DFT results

[HSE06] Pb2SeS (space group P-3m1), 3 + 3 superlattice: computed Eg = 0.80 eV [experiment: PbS0.5Se0.5 (alloy, Fm-3m): band gap 0.33 eV (300 K)]
[r2SCAN+SOC] orthorhombic S1 Ti3 (space group Cmcm, #63): formation energy per atom = -0.94 eV per atom
[r2SCAN] tetragonal Pt4 W1 (space group I4/m, #87): density of electronic states g(E) within roughly 0.4 eV on either side of the Fermi level = 0.784 states/eV per atom
[r2SCAN] tetragonal C1 La1 Nb1 Si2 V1 (space group P4/mmm, #123), 2/2 SL: volume = 16.7 A^3/atom
[r2SCAN] orthorhombic Co1 Sn1 Zn1 (space group Amm2, #38): formation energy per atom = 0.03 eV per atom
[MACE-MPA-0 (machine-learned potential)] orthorhombic In1 Pb1 Pt10 (space group Pmmm, #47): formation energy per atom = -0.13 eV per atom
[PBEsol] tetragonal Au1 Ga1 Ni1 Pt1 (space group P4/mmm, #123), 2/2 SL: incompressibility = 195 GPa
[r2SCAN] tetragonal Fe1 Ni2 Pt1 (space group I-4m2, #119): density of electronic states g(E) within roughly 0.4 eV on either side of the Fermi level = 0.756 states/eV per atom, spin polarization P close to the Fermi level = -61.66 %, largest atomic spin magnetic moment = 3.234 μB
[PET-OMat-S (machine-learned potential)] tetragonal Mg1 Mn1 Se2 (space group P4/mmm, #123), 1/1 SL (remark: not the ground state): incompressibility = 59 GPa
[PBEsol] orthorhombic Co2 Pd1 Zr2 (space group Immm, #71): density of electronic states g(E) within roughly 0.4 eV on either side of the Fermi level = 0.968 states/eV per atom
[r2SCAN] orthorhombic ordered Zr0.5Ti0.5Ge2 (space group Amm2, #38): density of electronic states g(E) within roughly 0.4 eV on either side of the Fermi level = 0.327 states/eV per atom
[HSE06] W2CoNi (space group I4/mmm): computed Eg = 0.00 eV
[PET-OMat-S (machine-learned potential)] AgNi (space group Cmmm): formation energy per atom = 0.17 eV per atom
[HSE06] CoAuCuIn (space group P42/mmc) (remark: not the ground state; doubtful: it includes the strain energy of another functional's geometry): formation energy per atom = 0.25 eV per atom
[MACE-MPA-0 (machine-learned potential)] orthorhombic Pb1 Rh1 Sn1 (space group Cmce, #64), 1/1 SL: incompressibility = 85 GPa
[PET-OMat-S (machine-learned potential)] orthorhombic Au3 Mg2 Pd3 (space group Pmm2, #25), 1/1 SL: volume = 16.7 A^3/atom
[HSE06] tetragonal Ca1 Ge1 Ni2 Si1 (space group P4/nmm, #129): density of electronic states g(E) within roughly 0.4 eV on either side of the Fermi level = 0.390 states/eV per atom
[GW (G0W0 from PBEsol)] Mg3ZnSe2S2 (space group Cmm2), 1 + 1 superlattice: computed Eg = 3.74 eV
[r2SCAN] Ir2CoNi (space group I-4m2): unit-cell parameter a = 3.621 Å, length of lattice vector c = 7.491 Å, mass per unit volume = 16.98 g/cm3, average nearest-neighbor distance = 2.561 Å, average distance between Co and its 12 nearest neighbours = 2.590 Å
[HSE06] orthorhombic ordered Sn0.5Ge0.5O2 (space group Cmmm, #65): median photon energy hν for optical transitions = 11.86 eV
[LAK] tetragonal P2 Sc1 Zr3 (space group I4mm, #107): density of electronic states g(E) within roughly 0.4 eV on either side of the Fermi level = 0.581 states/eV per atom
[PBEsol] MgFePdPt (space group Pmmm), 1 + 1 superlattice: average distance between Pd and its 12 nearest neighbours = 2.743 Å
[HSE06] orthorhombic Ag2 Hg1 Pd4 Zn1 (space group Pmmm, #47), 3/3 SL: computed Eg = 0.00 eV
[HSE06] tetragonal O2 Sn1 (space group P42/nmc, #137) (remark: doubtful: two programs disagree under PBEsol): computed Eg = 2.72 eV [experiment: O2 Sn1 (phase not stated): band gap 3.5 eV (before swift heavy ion irradiation)]